First-principles data

PBEsol+DMFT run on VSn2PtTe8 (space group P3m1) finished: calculated band gap = 0.00 eV
r2SCAN run on HfNi3Si4 (space group Pm), (010) in-plane biaxial strain of -4.5% finished: longest distance from Ni to its first shell of neighbours = 2.474 Å, strain normal to the (010) plane = 5.458 %
r2SCAN+D3(BJ) run on C10H4F3NO2S (space group P21/c), at p = 8 GPa (remark: without LO-TO splitting) finished: top optical phonon = 3376 cm⁻¹
HSE06 run on CuAg3Mo2Te8 (space group F222), (010) in-plane biaxial strain of +1% finished: calculated smallest direct gap = 0.683 eV
r2SCAN run on NbMo (space group Pm-3m) finished: calculated band gap = 0.00 eV
N12 run on GaAl2N2As (space group P3m1) finished: energy of formation = -0.49 eV per atom
HSE06 run on Na2ZnSiSe4 (space group I-42m) finished: calculated smallest direct gap = 2.504 eV, median energy of the optical transitions = 7.016 eV
HSE12s run on CoNi12Ag3 (space group P4/mmm) (remark: doubtful: the cells may be in different spin or electronic states, so their differences needn't come from the stated change) finished: density of states within about 0.4 eV of the Fermi level = 0.307 states/eV per atom, spin polarisation near the Fermi level = -28.54 %, largest spin moment on one atom = 2.088 μB
HSE06 run on AlB2-type CrB2, (0001) in-plane biaxial strain of +2%, no out-of-plane cell relaxation finished: density of states within about 0.2 eV of the Fermi level = 0.179 states/eV per atom, spin polarisation near the Fermi level = 4.79 %, largest spin moment on one atom = 2.535 μB [lab value: CrB2 (P6/mmm): ordered moment 0.5 μB (for Cr, in a cycloidal order, by neutron scattering, on a very thin sample)]
HSE06+D3(BJ) run on SnO (space group Pmn21), +3.6% shear strain between [001] and [010] (remark: doubtful: the differences between the cells may be largely numerical noise or rounding) finished: mean electron mass = 0.34 electron masses
PET-OMat-S (machine-learned potential) run on SmTi2AlN (space group P4/mmm) (remark: without LO-TO splitting) finished: top optical phonon = 544 cm⁻¹
r2SCAN run on Rh6AgAuZn4 (space group I4/mmm) finished: density of states within about 0.4 eV of the Fermi level = 1.013 states/eV per atom
vdW-DF2 run on Fe7Pt (space group I4/mmm) finished: net moment = 2.34 μB per atom
MVS run on HfFe4Al8 (space group I4/mmm), at p = 5 GPa finished: net moment = 0.58 μB per atom
r2SCAN run on Ca2ScAgS4 (space group P2/m), +2.4% uniaxial strain along [100] finished: hole mass (harmonic mean over directions) = 0.609 m_e, energy relative to the unstrained cell = 3.574 meV/atom, uniaxial stress, positive in tension = 2.335 GPa
PBEsol run on CaPd6Bi (space group Amm2) finished: energy of formation = -0.39 eV per atom